monoclinic CuNiO<sub>2</sub> in C2/m, no. 12, (100) face, film 4.8 angstroms in thickness by HSE (remark: doubtful) => computed band-gap energy 2.7 eV; vs observed: CuNiO2 (phase not stated): band gap = 2.4 eV (sol-gel film, grain size 115 nm)
orthorhombic KAuO<sub>2</sub> in Cmcm, no. 63, (100) face, film 6.5 angstroms in thickness by GGA-PBEsol => computed band-gap energy 0.7 eV
tetragonal Sr<sub>3</sub>Mg<sub>2</sub> in P4/mmm, no. 123, (101) face, film 12.3 angstroms in thickness by r²SCAN => computed band-gap energy 0.0 eV
Sr2ZnNBi in P21/m by vdW-DF-cx (remark: doubtful: the gap is so narrow that the bands may be crossed or inverted) => computed band-gap energy 0.0 eV
monoclinic Ta<sub>4</sub>Nb<sub>2</sub>C<sub>5</sub> in C2/m, no. 12, (110) face, film 13.5 angstroms in thickness by HSE => computed band-gap energy 0.0 eV
Hf4GaSi in I422 by r²SCAN => computed band-gap energy 0.0 eV
Cs2SiF6 in Fm-3m by PBE0@PBE => computed band-gap energy 10.2 eV
monoclinic Ga<sub>2</sub>SeS in Cm, no. 8, 2D slab, 1L by TASK => computed band-gap energy 3.3 eV
monoclinic Ca<sub>3</sub>Pt<sub>4</sub>Si<sub>2</sub> in C2/m, no. 12, (010) face, film 4.2 angstroms in thickness by HSE => computed band-gap energy 0.0 eV
monoclinic Ba<sub>3</sub>Zn<sub>4</sub>Ge<sub>2</sub> in C2/m, no. 12, (010) face, film 6.6 angstroms in thickness by GGA-PBEsol => computed band-gap energy 0.0 eV
orthorhombic Cd<sub>4</sub>HgSSe<sub>4</sub> in Imm2, no. 44 by HISS => computed band-gap energy 1.6 eV
monoclinic La<sub>6</sub>Ru<sub>2</sub>Zn in C2/m, no. 12, (010) face, film 7.8 angstroms in thickness by HSE => computed band-gap energy 0.0 eV
hexagonal VNiGa in P6<sub>3</sub>/mmc, no. 194, (11-20) face, film 6.2 angstroms in thickness by HSEsol+SOC => computed band-gap energy 0.0 eV
trigonal MgCd<sub>3</sub>S<sub>3</sub>Se in P3m1, no. 156 by r²SCAN => computed band-gap energy 1.5 eV
orthorhombic Co<sub>2</sub>Ni<sub>2</sub>InSnSb<sub>2</sub> in Pmm2, no. 25 by HSE => computed band-gap energy 0.0 eV
triclinic Ru<sub>4</sub>Sb<sub>3</sub>AsS<sub>4</sub> in P1, no. 1 by HSE => computed band-gap energy 1.7 eV
rhombohedral Ti<sub>3</sub>Rh<sub>4</sub>Au in R-3m, no. 166, (10-10) face, film 6.3 angstroms in thickness by HSE => computed band-gap energy 0.0 eV
orthorhombic TaMoSi in Pnma, no. 62, (100) face, film 13.6 angstroms in thickness by BEEF-vdW => computed band-gap energy 0.0 eV
LaCo2 in P6/mmm, (11-20) surface, 9.7 Å film by HISS => computed band-gap energy 0.0 eV
hexagonal CaHgSn in P6<sub>3</sub>mc, no. 186 by HSE => computed band-gap energy 0.0 eV
tetragonal Ba<sub>2</sub>ThS<sub>6</sub> in P4<sub>2</sub>/nmc, no. 137, (100) face, film 5.5 angstroms in thickness by HSE => computed band-gap energy 2.9 eV; vs observed: bulk Ba2ThS6 (P42/nmc): band gap = 2.46 eV (optical measurement)
monoclinic LaSeO<sub>3</sub>F in P2<sub>1</sub>/m, no. 11, (010) face, film 7.4 angstroms in thickness by HSE (remark: doubtful: the cells may differ in a second way, such as a distortion that only some of them made, so their differences needn't come from the stated change) => computed band-gap energy 5.9 eV
orthorhombic TiPdAu<sub>2</sub> in Pmmn, no. 59, (100) face, film 9.4 angstroms in thickness by WC => computed band-gap energy 0.0 eV
monoclinic NaO<sub>2</sub>Cl in C2/c, no. 15, (100) face, film 14.5 angstroms in thickness by HSE12 => computed band-gap energy 5.1 eV
orthorhombic Mo<sub>4</sub>Al<sub>3</sub>SiGe<sub>4</sub> in Imm2, no. 44 by GGA-PBEsol => computed band-gap energy 0.0 eV
tetragonal RuRh<sub>2</sub>Ga<sub>3</sub> in P4/mmm, no. 123, (110) face, film 8.5 angstroms in thickness by HISS => computed band-gap energy 0.0 eV
orthorhombic Ir<sub>7</sub>Cd in Immm, no. 71 by HSE => computed band-gap energy 0.0 eV
orthorhombic YAlC in Cmcm, no. 63 by HISS => computed band-gap energy 0.0 eV
BaPd2SnSb in P21/m, (010) surface, 9.3 Å film by HSE => computed band-gap energy 0.0 eV
rhombohedral Rb<sub>2</sub>MnHgCl<sub>6</sub> in R-3, no. 148, (11-20) face, film 10.9 angstroms in thickness by HSE12s (remark: not the ground state) => computed band-gap energy 3.7 eV
Ir4Rh6Ni3Pt in P1 by DFT-LDA => computed band-gap energy 0.0 eV
BaSiF6 in Fm-3m, (110) surface, 15.1 Å film by HSE12+SOC => computed band-gap energy 7.5 eV